Calculations on CeCrFeB₆ (cerium chromium iron boride) in Imm2 (nonmagnetic calculation) with r2SCAN yield a calculated band gap of 0.00 eV.
Calculations on Cr₂VWO₈ (chromium vanadium tungsten oxide) in C2/m with r2SCAN+U yield a calculated band gap of 0.39 eV.
Calculations on PbSeO3 in P21/m with HSE06 yield a calculated band gap of 4.12 eV. Experiment gives PbSeO3 (P21/m) a band gap of 3.17 eV.
Calculations on La₂OsC₂ (lanthanum osmium carbide) in Pnma with r2SCAN yield a calculated band gap of 0.00 eV.
With an optimally tuned hybrid with spin-orbit coupling, we obtain for Cs₂HfF₆ (cesium hafnium fluoride) in Fm3̄m a calculated band gap of 12.43 eV.
With HSE06, we obtain for K₃AlZrBr₁₀ (potassium aluminum zirconium bromide) in P1 a calculated band gap of 3.46 eV.
Calculations on Ba₂BiScO₆ (barium bismuth scandium oxide) in Fm3̄m with r2SCANh yield a calculated band gap of 3.37 eV.
With r2SCAN+U+rVV10, we obtain for CsTiCl4 in Amm2 a calculated band gap of 1.84 eV.
With r2SCAN+rVV10, we obtain for AgUCl4 in P3 a calculated band gap of 1.30 eV.
Calculations on RbLuMg₃Se₅ (rubidium lutetium magnesium selenide) in P6₃mc (start: r²SCAN) with GW (G₀W₀@r2SCAN) yield a calculated band gap of 4.04 eV.
Calculations on MgHfFe₃Ge (magnesium hafnium iron germanide) in P3̄m1 with r2SCAN yield a calculated band gap of 0.00 eV.
With DD-r2SCANH with spin-orbit coupling, we obtain for β-Na₂ThF₆ a calculated band gap of 12.29 eV.
Calculations on K₂LiTlCl₆ (potassium lithium thallium chloride) in Fm3̄m with an optimally tuned hybrid with spin-orbit coupling yield a calculated band gap of 4.58 eV.
Calculations on Rb₃Mo₂HBr₈ in Cm with r2SCAN+U+rVV10 yield a calculated band gap of 2.99 eV.
Calculations on MnCrSe₂ (manganese chromium selenide) in C2/m with r2SCAN yield a calculated band gap of 0.14 eV.
Calculations on CsKTeI₄ in Pmmm with HSE06 yield a calculated band gap of 1.78 eV.
With PBE, we obtain for GdTa₂B₆ (gadolinium tantalum boride) in P6/mmm a calculated band gap of 0.00 eV.
With HSE06, we obtain for Ag₂TiBr₆ (silver titanium bromide) in R3̄ a calculated band gap of 1.99 eV.
Calculations on Mg2VN3 in Cmc21 (start: r²SCAN) with GW (G₀W₀@r2SCAN) yield a calculated band gap of 3.30 eV.
Calculations on InBr (indium bromide) in Pm3̄m with DD-RSH-CAM with spin-orbit coupling yield a calculated band gap of 1.39 eV. In experiments on InBr (Cmcm), the band gap is 2.13 eV (single crystal, 2 K, wavelength-modulated absorption).
Calculations on Ba5Lu2Hf5O18 in Pm with HSE06 yield a calculated band gap of 5.04 eV.
With r2SCAN, we obtain for Na₂WO₄ (sodium tungsten oxide) in Fddd a calculated band gap of 4.93 eV.
Calculations on La₄SbO₄I in Cmmm with PBE yield a calculated band gap of 1.56 eV.
Calculations on Ba3P14 in P-1 with HSE06 yield a calculated band gap of 2.43 eV.